Computed values

crystal & space group & case & theory & remark & result & lab value \\
\hline
Ti$_{3}$InZn$_{2}$ & P4/mmm, tetragonal & - & r2SCAN meta-GGA & - & D$_{calc}$ 6.551 g/cm³; average nearest-neighbor distance ⟨d$_{NN}$⟩ 2.765 Å; a-axis lattice constant 2.880 Å; length of lattice vector c 11.89 Å; average of the 12 shortest interatomic distances from the Zn site 2.793 Å & - \\
CaLaS$_{2}$F & P4/nmm, tetragonal & - & r2SCAN+SOC & - & effective mass of electrons 0.46 m_e & - \\
Li2TlAsBr6 & R-3 & - & HSE06 hybrid DFT & - & atomic volume 31.6 Å³/atom & - \\
Mg2Y3Hf & P4/mmm & - & DFT (PBEsol) & - & C$_{33}$ 62.73 GPa; C$_{44}$ 43.39 GPa; Voigt-Reuss-Hill Poisson ratio ν$_{VRH}$ 0.262; isotropic aggregate V$_{P}$ 4.028 km/s; shear sound speed (polycrystalline) 2.286 km/s; Debye temperature from elastic constants 254.2 K & - \\
Al$_{5}$P$_{3}$Sb$_{2}$ & R3m, rhombohedral & (10$\bar{1}$0)-plane biaxial strain: -4.5%, cell clamped out of plane & PET-OMat-S (machine-learned potential) & without LO-TO splitting & top zone-centre optical mode 471 cm⁻¹ & - \\
ScPtCo2 & P4/mmm & at 10 GPa & HSE06 hybrid DFT & - & lowest q = 0 optical phonon frequency ν$_{opt}$ (minus sign if imaginary) 150.9 cm⁻¹ & - \\
VMoS$_{4}$ & Amm2, orthorhombic & - & HSE06+D3(BJ) & - & calculated band gap E$_{g}$ 0.00 eV & - \\
YIn$_{2}$ScN$_{4}$ & Pm, monoclinic & - & r2SCAN meta-GGA & - & calculated band gap E$_{g}$ 1.12 eV & - \\
NbSeS$_{4}$ & C2/c, monoclinic & - & rSCAN & doubtful: it includes the strain energy of another functional's geometry & formation enthalpy -0.43 eV atom⁻¹ & - \\
SiGeCl$_{4}$ & Pmn2$_{1}$, orthorhombic & - & r2SCAN+D3(BJ)-ATM & - & ΔH$_{mix}$ relative to SiCl$_{2}$ (Pnma) and GeCl$_{2}$ (Pnma) 0.269 meV/atom & - \\
VPd$_{2}$Al & Fm$\bar{3}$m, cubic & - & SevenNet-0 (machine-learned potential) & not the ground state & C$_{11}$ 140.4 GPa; C$_{12}$ 178.4 GPa; C$_{44}$ 39.65 GPa & - \\
Ir2CuZn & P4mm & +1.5% uniaxial strain along [100], other dimensions held & r2SCAN meta-GGA & without LO-TO splitting & top zone-centre optical mode 216 cm⁻¹ & - \\
rock salt sodium fluoride & - & +1.5% (111) biaxial strain & r2SCAN meta-GGA & - & a-axis lattice constant 4.609 Å; D$_{calc}$ 2.850 g/cm³; average nearest-neighbor distance ⟨d$_{NN}$⟩ 2.305 Å; shortest F nearest-neighbour distance 2.305 Å; longest F bond length in the first coordination shell 2.305 Å; lattice strain perpendicular to the (111) planes -1.254 % & unstrained NaF (halite type, Fm-3m): a = 4.614 Å; unstrained NaF (villiaumite, Fm-3m): density 2.78 g/cm³ \\
LaBi$_{2}$As & C2/m, monoclinic & - & DFT-LDA & - & DOS within ~0.4 eV of E$_{F}$ 0.534 states/eV per atom & - \\
3R-silver indium oxide & - & under uniaxial strain of -3% in the [11$\bar{2}$0] direction, other dimensions fixed & DFT (PBEsol) & without LO-TO splitting & top zone-centre optical mode 622 cm⁻¹ & unstrained AgInO2 (3-layer polytype, R-3m): highest zone-centre phonon 614 cm⁻¹ (powder, Raman) \\
MgHg$_{2}$ZnSe$_{4}$ & R3m, rhombohedral & constrained to the MgHg$_{2}$ZnS$_{4}$ lattice & HISS & - & calculated band gap E$_{g}$ 1.68 eV & - \\
Ba$_{2}$SrPbPt$_{2}$O$_{6}$ & Cm, monoclinic & -0.8% (010) biaxial strain & DFT (PBEsol) & - & atomic volume 16.0 Å³/atom & - \\
BaPbCdO$_{2}$Cl$_{2}$ & Cm, monoclinic & constrained to the SrPbCdO$_{2}$Cl$_{2}$ lattice & r2SCAN meta-GGA & - & static dielectric constant ε$_{0}$ 11.3 & - \\
SrCa$_{4}$CdSe$_{6}$ & C2/m, monoclinic & -3.6% (010) biaxial strain & r2SCAN0 & - & calculated band gap E$_{g}$ 3.83 eV & - \\
MgAg$_{2}$SiSe$_{4}$ & Pmn2$_{1}$, orthorhombic & - & PET-OMAD-S (machine-learned potential) & - & atomic volume 24.4 Å³/atom & - \\
Ba$_{3}$SrHf$_{4}$O$_{12}$ & Amm2, orthorhombic & +3.6% (001) biaxial strain & HSE06 hybrid DFT & - & calculated minimum direct band gap 4.933 eV & - \\
Ta$_{2}$MoSi$_{6}$ & C222, orthorhombic & - & r2SCAN meta-GGA & - & bulk modulus K 202 GPa & - \\
NbW$_{2}$Mo$_{5}$ & I4/mmm, tetragonal & - & DFT-LDA & doubtful: it includes the strain energy of another functional's geometry & formation enthalpy -0.04 eV atom⁻¹ & - \\
TiNbSi & P4/nmm, tetragonal & - & r2SCAN meta-GGA & - & formation enthalpy -0.59 eV atom⁻¹ & - \\
La2Cu2Sn & Cmmm & - & PET-OMat-S (machine-learned potential) & without LO-TO splitting & top zone-centre optical mode 163 cm⁻¹ & - \\
TiWV2Ge2 & P4mm & - & HSE06 hybrid DFT & - & calculated band gap E$_{g}$ 0.00 eV & - \\
In$_{4}$GaAs$_{5}$ & Imm2, orthorhombic & - & DFT (PBEsol) & - & lowest q = 0 optical phonon frequency ν$_{opt}$ (minus sign if imaginary) 44.47 cm⁻¹ & - \\
Ag$_{4}$I$_{3}$Br & I$\bar{4}$2m, tetragonal & - & r2SCAN meta-GGA & without LO-TO splitting & top zone-centre optical mode 124 cm⁻¹ & - \\
CuIn$_{2}$AsS$_{2}$ & I$\bar{4}$m2, tetragonal & - & r2SCAN meta-GGA & - & formation enthalpy -0.54 eV atom⁻¹ & - \\
MgHfCu$_{2}$ & P4/mmm, tetragonal & - & vdW-DF3-opt2 & - & formation enthalpy -0.12 eV atom⁻¹ & - \\
BaIr$_{2}$As$_{2}$ & I4/mmm, tetragonal & - & PET-OMat-S (machine-learned potential) & - & C$_{44}$ 25.82 GPa; Voigt-Reuss-Hill Poisson ratio ν$_{VRH}$ 0.298; isotropic aggregate V$_{P}$ 3.614 km/s; shear sound speed (polycrystalline) 1.940 km/s; Debye temperature from elastic constants 230.5 K & Debye temperature 202 K (polycrystal, calorimetric, T³ term of the heat capacity) \\
tantalum monophosphide & I4$_{1}$md, tetragonal & - & SevenNet-l3i5 (machine-learned potential) & - & formation enthalpy -0.93 eV atom⁻¹ & - \\